r²SCAN run on RbZr₁₀O₄N₈ [P2₁/m] finished: net magnetic moment μ = 0.0 μB per atom
r2SCAN+rVV10 run on Tl₇ReP₈O₁₆F₁₆ [C2/m] finished: bulk modulus B_0 = 23 GPa
r²SCAN run on Rh2Mo3O12 [Pbcn] finished: formation energy = -1.7 eV/atom
r²SCAN run on Na₂Mo₄O₁₃ (100) surface [P1̄] finished: E_vac − E_VBM = 6.7 eV
r²SCAN run on Gd₃O(CO₃)₃(OH) [C2] finished: atomic volume = 11 Å3/atom
r2SCAN+rVV10 run on Ir4Si3As2Te3 [C2], (110) surface (remark: may be polar) finished: surface energy σ = 1.2 J/m²
r²SCAN run on CaGd₃Y₄N₈ [I4/mmm] finished: modulus of rigidity = 103 GPa, modulus of elasticity in tension = 254 GPa
r2SCAN+rVV10 run on Li₂H₃IO₆ [P2₁/m] finished: atomic volume = 9 Å3/atom
r²SCAN run on Ba₂NiGe₂ (310) surface [Cmmm], spin-paired calculation finished: surface energy σ = 0.7 J/m²
r²SCAN run on LiReO₄ [Cmcm] finished: atomic volume = 13 Å3/atom [expt.: LiReO4 (P-1): volume 14.47 Å³/atom (diffraction)]
r²SCAN run on CaPbS2 [I41/amd] finished: electronic contribution to the dielectric constant from r2SCAN = 8.38
RPBE run on Na₂Ca₉Sn₃O₄ (010) surface [Cmmm] finished: ΔE_N (RPBE) = 0.41 eV
r²SCAN run on Pd₃As₂P₄ [Pbca] finished: bulk modulus B_0 = 111 GPa
HSE run on Li₃PS₄ [Pmn2₁] finished: net magnetic moment μ = 0.0 μB per atom
r²SCAN run on GaSi₆P [R3m] finished: formation energy = 0.0 eV/atom
r²SCAN run on Lu₂O₂Te [Pnma] finished: formation energy = -3.0 eV/atom